DFT results

With HSE06+D3, we obtain for tetragonal CoTa2O6 (cobalt tantalate) (P42/mnm) (remark: D3 may have made this false) a theoretical bandgap energy of 3.93 eV. In experiments on CoTa2O6 (P42/mnm), the optical gap is 3.22 eV (taking the gap as direct, at an unstated temperature, by diffuse reflectance, on a powder).

Calculations on FeB-type HfSi (Pnma) with r2SCAN meta-GGA yield a lattice constant a of 6.874 angstrom, a cell parameter along the b axis of 3.771 angstrom and a c-axis lattice parameter of 5.228 angstrom. Experiment gives it a = 6.889, b = 3.772, c = 5.223 Å (diffraction, on the paper's own axes).